Calculated properties

## orthorhombic CaVO3 (Pnma), no spin
DFT-r2SCAN results
mass density: 4.37 g cm⁻³
cohesive energy: 6.06 eV atom⁻¹
electronic density of states at the Fermi level N(EF): 0.372 per eV per atom
measured: CaVO3 (perovskite type, Pnma): density 4.291 g/cm³ (X-ray cell volume)

## SnZn3La8Ba4O20 (P2)
r²SCAN+U results
net magnetic moment μ: 0.00 μ_B/atom

## V3B7 (R-3m), non-spin-polarized
DFT-r2SCAN results
formation energy from the elements: -0.68 eV atom⁻¹

## AlHg2Br5 (C2221)
HSEsol results
net magnetic moment μ: 0.00 μ_B/atom

## GdLiSi2N4 (I-4)
an estimate of Ce³⁺'s light (r²SCAN+U ΔSCF and a learned potential's force constants, scaled to measurement) results
estimated Eem (Ce³⁺, 5d→4f): 2.67 eV

## Ta2HgS4 (R32)
r²SCAN+rVV10 results
interlayer slip barrier per unit area: 0.27 meV Å⁻²
sliding energy barrier (higher value if there are two interlayer gaps): 0.27 meV Å⁻²

## Ta7AuBiLa7O32 (P1)
r²SCANh results
formation energy from the elements: -3.13 eV atom⁻¹

## chalcopyrite magnesium germanium diphosphide
DFT-HSE06 results
calculated Eg: 2.11 eV
measured: MgGeP2 (sphalerite, F-43m): band gap 2.0 eV

## Ca2MgTe3 (P63/mmc)
DD-RSH-CAM with spin-orbit coupling results
calculated Eg^dir − Eg (DD-RSH-CAM): 0.61 eV

## ZnSr2O2Se (R3m)
DFT-r2SCAN results
bulk modulus K: 70 GPa

## takedaite (tricalcium borate)
r²SCAN+U ΔSCF, scaled to measurement results
E_abs(Ce³⁺, lowest 4f→5d): 3.46 eV
emission energy Eem of the 5d → 4f transition of Ce³⁺: 3.16 eV

## Mo13PdS26 (P-1)
HSE06+D3 results
calculated Eg: 1.10 eV

## Au2Co3Ta4 (I4/mcm)
DFT-r2SCAN results
remark: the magnetic order is undecided
net magnetic moment μ: 0.00 μ_B/atom

## Ga2SiS2 (R3m)
DFT-HSE06 results
calculated Eg: 1.72 eV

## V3In2CdAgO12 (C2/c)
DFT-r2SCAN results
formation energy from the elements: -2.09 eV atom⁻¹

## Ta6Ba7O21 (P63mc)
DFT-r2SCAN results
atomic volume: 14.3 A^3/atom

## TiScCaO4F (Pnma)
DFT-HSE06 results
net magnetic moment μ: 0.00 μ_B/atom

## V17NbTi10S48 (C2/m)
DFT-r2SCAN results
G: 37 GPa
Young's modulus E: 91 GPa

## B2 ZnRh
DFT-r2SCAN results
G: 84 GPa
Young's modulus E: 220 GPa

## Ca7LiTe8F48 (I4mm)
r²SCAN0 results
mass density: 2.92 g cm⁻³
decomposition energy (negative if stable): 124 meV/atom

## Ga2Ge2O7 (P21/c), hydrogen interstitial
the study of a defect (r²SCAN, against HSE06's band edges, with one trapped carrier's self-interaction removed) results
defect formation energy for a midgap Fermi level, minimized over the allowed atomic chemical potentials: -0.60 eV

## La4Si2PO8Cl (P21), (100) surface
r²SCAN+rVV10 results
semilocal EA: 0.59 eV
ionization potential (semilocal DFT): 2.88 eV

## Sn7Cs8PoI8O48 (P3)
the Bethe-Salpeter equation (on r²SCAN's bands) results
BSE-calculated electron–hole binding energy of the lowest-lying spin-singlet exciton: 0.781 eV
energy of the lowest singlet exciton relative to the lowest triplet: 340.1 meV

## VInI3 (Cmcm)
r²SCAN+U, without spin-orbit coupling, at 300 K results
electron DOS mass: 7.05 m0
valence-band DOS effective mass: 4.14 m0

## ordered Mg0.6Cd0.4BeTe2 (P1)
r²SCAN+rVV10 results
atomic volume: 27.6 A^3/atom

## tungstia (R3c)
DFT-r2SCAN results
atomic volume: 13.5 A^3/atom
measured: WO3 (P21/c): volume 13.22 Å³/atom (diffraction)

## Pb21BiV6O28(PO4)7 (R3)
r²SCAN+rVV10 results
remark: with spin-orbit coupling
decomposition energy (negative if stable): 37 meV/atom

## γ-In4Ag9
DFT-r2SCAN results
net magnetic moment μ: 0.00 μ_B/atom

## AlNi5Si (P4/mmm)
DFT-r2SCAN results
mass density: 7.22 g cm⁻³
decomposition energy (negative if stable): 68 meV/atom
cohesive energy: 4.91 eV atom⁻¹
electronic density of states at the Fermi level N(EF): 0.65 per eV per atom

## CuI (P-3m1), (10-13) surface
r²SCAN+D4 results
γ_surf: 0.17 J/m2

## Al2Ni6Dy3 (Im-3m)
DFT-r2SCAN results
bulk modulus K: 110 GPa

## Sn4Y18Rb3Se17 (C2/m), temperature: 1200
PET-MAD, by classical dynamics results
mean CLTE, 300 K to 1200 K (MD, universal potential): 16.0 ppm/K